{"compound": "B2 TiRu", "space_group": "Pm3̄m, no. 221", "system": "-3% uniaxial strain along [111]", "method": "DFT-LDA", "volume [Å³ per atom]": 13.7, "experiment": "unstrained TiRu (Pm-3m): volume 14.47 Å³/atom (diffraction)"}
{"compound": "Ta₇Mo", "space_group": "Cmmm, no. 65", "system": "-0.8% biaxial strain in the (010) plane", "method": "GGA-PBEsol", "volume [Å³ per atom]": 17.2}